## ReO3-type WO₃
r2SCAN meta-GGA results
elastic bulk modulus: 256 GPa
experiment: WO3 (P21/c): bulk modulus = 27 GPa

## orthorhombic BaCa₂ZnS₄ [Cmcm, No. 63]
r2SCAN meta-GGA results
elastic bulk modulus: 55 GPa

## tetragonal YCuP₂ [P4/nmm, No. 129]
r2SCAN meta-GGA results
remark: In frozen waves, with the same functional and other k-points, the mode nearest to the one at 170i cm⁻¹ lies at 191i, so that frequency is doubtful
elastic bulk modulus: 111 GPa

## rhombohedral Sr₇Zr(BO₃)₆ [R3̄, No. 148]
r2SCAN meta-GGA results
elastic bulk modulus: 45 GPa

## tetragonal CaO₂ [I4/mmm, No. 139]
r2SCAN meta-GGA results
elastic bulk modulus: 73 GPa

## melilite-type Ca₂ZnGe₂O₇
r2SCAN meta-GGA results
elastic bulk modulus: 89 GPa

## cubic La₂Bi₂O₇ [Fd3̄m, No. 227]
r2SCAN meta-GGA results
elastic bulk modulus: 136 GPa

## tetragonal TbAgSe₂ [I4₁md, No. 109]
r2SCAN meta-GGA results
elastic bulk modulus: 52 GPa

## cubic SrTiO₃
r2SCAN meta-GGA results
elastic bulk modulus: 190 GPa
experiment: bulk modulus = 174.2 GPa (cubic perovskite, calculated from measured elastic constants)

## cubic Ba₂TmNbO₆ [Fm3̄m, No. 225]
r2SCAN meta-GGA results
elastic bulk modulus: 155 GPa

## monoclinic Ni₂Pt [C2/m, No. 12]
r2SCAN meta-GGA results
remark: In frozen waves, with the same functional and other k-points, the mode nearest to the one at 222i cm⁻¹ lies at 101, so that frequency is doubtful
elastic bulk modulus: 225 GPa

## ThIr2 [Fd-3m]
r2SCAN meta-GGA results
elastic bulk modulus: 216 GPa

## TlSe-type In₀.₅Ga₀.₅Te [I4/mcm, No. 140]
r²SCAN+rVV10 results
elastic bulk modulus: 27 GPa

## orthorhombic CaZnO₂ [Pnma, No. 62]
r2SCAN meta-GGA results
elastic bulk modulus: 106 GPa

## orthorhombic LiTaO₃ [Pnma, No. 62]
r2SCAN meta-GGA results
elastic bulk modulus: 54 GPa
experiment: LiTaO3 (trigonal, R3c): bulk modulus = 126.36 GPa (298 K, adiabatic, Hill average of single-crystal elastic constants)

## A15 Nb₃Ga
r2SCAN meta-GGA results
remark: In frozen waves, with the same functional and other k-points, the mode nearest to the one at 73i cm⁻¹ lies at 54i, so that frequency is doubtful
elastic bulk modulus: 171 GPa
experiment: bulk modulus = 198 GPa (powder)